PBEsol predicts that a neutral N vacancy (next to 4 Hf and 2 Zr) in HfZrN2 [P4/mmm] (under -0.8% of biaxial strain in the (001) plane, 32-atom cell) has an average nearest-neighbor outward relaxation at the defect site of 0.018 Å and a maximum atomic displacement in the host lattice of 0.036 Å.
PBE+D3(BJ) predicts that an isolated sheet of Nb$_2$NiS$_5$ [Cmcm] (2-layer stack) has a work function φ of 5.61 eV.
r2SCAN gives the (100) IrLaSi$_3$ surface [I4mm] (4.3 Å slab) a density of states within about 0.2 eV of the Fermi energy of 0.589 states/eV per atom.
PBE0@PBE predicts that a (111)-cut slab of magnesium germanide (t ≈ 11 Å, outermost Mg atoms replaced with Be) has a calculated E$_g$ (direct) of 1.700 eV.
LDA predicts that the (001) SC16 aluminum arsenide surface (13.9 Å slab) (remark: doubtful: it includes the strain energy of another functional's geometry) has a γ$_{surf}$ of 0.70 J/m².
PBE predicts that the (001) rutile-type ruthenium dioxide surface (7.7 Å slab) has a density of states within about 0.2 eV of the Fermi energy of 0.488 states/eV per atom.
PBE+D3(BJ) gives Hf3ZrN4Cl4 [Cm] a length of lattice vector a of 18.48 Å, a unit-cell edge length b of 3.573 Å, a c of 6.189 Å, a crystallographic density D$_x$ of 6.741 g/cc, a mean distance to the closest neighbouring atom of 2.317 Å and a lattice parameter β (conventional cell) of 96.40 degrees.
In the lab, CuO (C2/c) shows a volume of 10.13 Å³/atom (diffraction). SevenNet-l3i5 (machine-learned potential) gives cupric oxide [P4$_2$/mmc] a mean atomic volume of 11.1 Å3/atom.